First-principles data

| Crystal | Space group | Case | experiment | Theory | Remark | Result |
|---|---|---|---|---|---|---|
| TiRuSi | I4mm | - | - | DFT-HSE06 | - | theoretical band gap 0.0 eV |
| Na2RbOCl | P4/mbm | - | - | DFT-HSE06 | - | formation energy -1.4 eV/atom |
| intermetallic RhCd | P2_13 | cell parameters taken from RhSn | - | DFT-HSE06 | - | density of states within about 0.2 eV of the Fermi level 0.652 states/eV per atom |
| zirconium monosilicide | F-43m | - | ZrSi (phase not stated): band gap 0 eV (metallic, no gap) | HSEsol | - | theoretical band gap 0.4 eV |
| K2AgF5 (potassium silver fluoride) | P4/mmm | - | - | DFT-r2SCAN | - | density of states within about 0.4 eV of the Fermi level 0.424 states/eV per atom; highest zone-centre vibration of the computed cell 525.4 cm⁻¹ |
| Ca6AgAuIn4 | I4/mmm | - | - | PET-OMat-S (machine-learned potential) | doubtful: it relaxed to a cell whose proportions differ from the given one's by over 8% | volume 27 Å³/atom |
| HfZr2TiO8 (hafnium zirconium titanium oxide) | Cmm2 | - | - | evGW0@r²SCAN | - | theoretical smallest direct gap 4.970 eV |
| In2BiSb (indium bismuth antimonide) | P-4m2 | - | - | DFT-PBEsol | - | bulk modulus 39 GPa |
| hexagonal CoMnGe | P6_3/mmc | +1.6% biaxial strain parallel to (10-10) | CoMnGe (hexagonal Ni2In-type, P63/mmc): ordered moment 2.4 μB (for Mn, NMR) | DFT (LDA) | - | density of states within about 0.2 eV of the Fermi level 0.885 states/eV per atom; spin polarisation near the Fermi level -30.45 %; largest spin moment on one atom 2.841 μB |
| Ba2LaRuO6 (barium lanthanum ruthenium oxide) | R-3 | -1.5% biaxial strain parallel to (0001) | unstrained Ba2LaRuO6 (P-1): volume 15.59 Å³/atom (diffraction) | DFT-r2SCAN | not the ground state | volume 16 Å³/atom |
| Zn4InGaO7 | P63/mmc | -1.2% biaxial strain in the (0001) plane | - | DFT-PBEsol | - | lowest optical phonon at the zone centre (negative if imaginary) 24.42 cm⁻¹ |
| intermetallic WMo3 | Immm | - | - | DFT (LDA) | - | density of states within about 0.4 eV of the Fermi level 0.624 states/eV per atom |
| Zn3HgS2Se2 | Pmm2 | - | - | DFT-HSE06 | - | theoretical smallest direct gap 1.724 eV |
| TiGaSi (titanium gallium silicide) | Cmcm | -2.4% biaxial strain parallel to (001) | - | SevenNet-0 (machine-learned potential) | - | volume 15 Å³/atom |
| Sn3Ge2Se10 | P-3m1 | - | - | r²SCAN+rVV10 | doubtful: it relaxed to a cell whose proportions differ from the given one's by over 8% | bulk modulus 34 GPa |
| PbGe5 (lead germanide) | Imm2 | - | - | DFT-PBEsol | - | theoretical band gap 0.0 eV |
| Sb4AsPS4 | Cm | - | - | r²SCAN+D3(BJ) | - | formation energy -0.3 eV/atom |
| intermetallic Ti3RuRh2 | P4/mmm | - | - | HSEsol | - | theoretical band gap 0.0 eV |
| α-AuTi | - | - | - | DFT-PBEsol | - | formation energy -0.5 eV/atom |
| KNaBa2Br6 (potassium sodium barium bromide) | R3 | - | - | DFT (LDA) | - | hole mass (harmonic mean over directions) 1.074 m_e |
| intermetallic LiIn3 | I4/mmm | - | - | OFR2 | - | volume 22 Å³/atom |
| ZnAg2GeS3Te | Cm | - | - | DFT-r2SCAN | - | density 5.131 g/cm³; mean distance to the nearest neighbour 2.376 Å; lattice constant a 7.946 Å; lattice constant b 7.633 Å; lattice constant c 7.310 Å; β of the conventional cell 122.5 ° |
| NiAl4Ge (nickel aluminum germanide) | P4/mmm | - | - | LAK | - | formation energy -0.2 eV/atom |
| GeSi3C4 | P-4m2 | - | - | DFT-PBEsol | - | static dielectric constant 11 |